Crystal  Symmetry  Case  Method  Remark  Result  experiment
ZnHg3Te4  R3m  -  r2SCAN  -  min. optical phonon freq. at Γ (imag. as negative) 17.64 cm^-1  -
Ga4In2N4SbP  Cm  -  HSE06  -  E_form -0.08 eV per atom  -
RuPt  P4/nmm  -  MS-PBEl  -  density of states N(E) averaged over approximately EF ± 0.2 eV 0.829 states/eV per atom; Fermi-surface average of vF 5.539 10⁵ m/s  -
CaCu2Au3  P6/mmm  -  r2SCAN  -  E_form -0.35 eV per atom  -
CaAgAs  P63mc  -  PET-OMAD-S (machine-learned potential)  -  V/N 21.1 Å³ per atom  CaAgAs (P-62m): volume 21.32 Å³/atom (diffraction)
Al2In3NAs4  Cm  -  r2SCAN  -  D_calc 5.142 g/cm³; ⟨dNN⟩ 2.311 angstrom; lattice parameter along the a axis 20.84 angstrom; unit-cell parameter b 4.039 angstrom; c lattice constant 5.650 angstrom; β (conventional cell) 104.8 deg  -
Pr2Sn2O5S2  I4/mmm  -  HSE06  -  magnetic moment 0.36 Bohr magnetons per atom  -
MgZnPb2As4  I-4  -  HISS  -  electron band mass 0.03 m_e  -
Li3NbSe2Te2  Cmm2  -  SevenNet-0 (machine-learned potential)  without LO-TO splitting  maximum zone-center phonon frequency (no LO-TO splitting) 361 cm^-1  -
Ti3VNiZn  Imm2  -  PBEsol  -  E_form -0.15 eV per atom  -
Cu4Co4Pt2MnNi  I4/mmm  -  r2SCAN  -  V/N 12.3 Å³ per atom  -
Pb3Sn3SeS5  Cm  -  LDA  -  E_form -0.56 eV per atom  -
NaBeAs  P63/mmc  -  BEEF-vdW  -  calculated lowest direct band-gap energy E_dir 1.493 eV  -
Cd4Zn4S5Se3  P3m1  -  PBEsol  -  hole effective mass mh* harmonically averaged over directions 0.316 m_e; Voigt–Reuss–Hill shear modulus 21.39 GPa; VRH-averaged elastic modulus E 57.60 GPa; elastic stiffness c11 89.86 GPa; elastic stiffness c12 47.68 GPa  -
C54-titanium disilicide  -  (001) biaxial strain, ε∥ = -3.6%, ε⊥ = 0  HSE06  -  min. optical phonon freq. at Γ (imag. as negative) 209.3 cm^-1  -
BaTeWO6  P3  -  PBEsol  doubtful  hole effective mass mh* harmonically averaged over directions 3.102 m_e  -
NaLi2YAs2  P-3m1  -  HSE06  -  E_form -1.07 eV per atom  -
YCd2NbO6  R3  -  GAM  doubtful: it includes the strain energy of another functional's geometry  E_form -1.96 eV per atom  -
TiFeCoAl  F-43m  -  PET-OMAD-S (machine-learned potential)  -  V/N 11.8 Å³ per atom  -
GaAlN2  R3m  -  PET-MAD-S 1.6+D3(BJ) (machine-learned potential)  -  E_form -1.20 eV per atom  -
ScMnGe  P-62m  -  HSE12s  -  V/N 18.6 Å³ per atom  -
CaPb3Se4  Cmmm  -  DD-RSH-CAM+SOC  -  calculated lowest direct band-gap energy E_dir 0.335 eV  -
HfV3C4  Pmm2  -  PET-OMat-S (machine-learned potential)  -  E_form 0.00 eV per atom  -
Cu3Sn  P63/mmc  (0001) biaxial strain, ε∥ = +2%, ε⊥ = 0  HSE06  -  calculated energy band gap 0.00 eV  unstrained Cu3Sn (Cmcm): band gap 0 eV (metallic, no gap)
Pt3Ni2Au  P4/mmm  -  EAM (force field)  without LO-TO splitting  maximum zone-center phonon frequency (no LO-TO splitting) 236 cm^-1  -
Ag5Pt  Cmmm  -  PBEsol  -  density of states N(E) averaged over approximately EF ± 0.2 eV 0.263 states/eV per atom; Voigt–Reuss–Hill shear modulus 41.81 GPa; VRH-averaged elastic modulus E 114.1 GPa; polycrystalline Poisson's ratio ν (Hill average) 0.365; longitudinal acoustic velocity (polycrystalline average) 3.967 km s⁻¹; polycrystalline shear wave velocity 1.830 km s⁻¹  -
B7P2N3Sb2  R3m  -  PET-MAD-S 1.6 (machine-learned potential)  -  min. optical phonon freq. at Γ (imag. as negative) 55.94 cm^-1  -
zinc(II) sulfide  P3m1  strained +5.4% in shear between [0001] and [1-100]  evGW0@PBEsol  -  calculated energy band gap 3.41 eV  unstrained ZnS (zinc blende, F-43m): band gap 3.7 eV
Ni3InSn2  P6/mmm  +1.5% biaxial strain in the (0001) plane  PET-OMat-S (machine-learned potential)  without LO-TO splitting  maximum zone-center phonon frequency (no LO-TO splitting) 244 cm^-1  -
CsLiCdO2  C2/m  -  N12  -  relative permittivity εr (electronic contribution, averaged over directions) 3.930; static refractive index n(0) averaged over directions 1.982  -
MgPb4Se5  R3m  -  SCAN+rVV10  -  calculated energy band gap 0.76 eV  -
KB3S5  P1  -  HSE06  -  V/N 21.4 Å³ per atom  -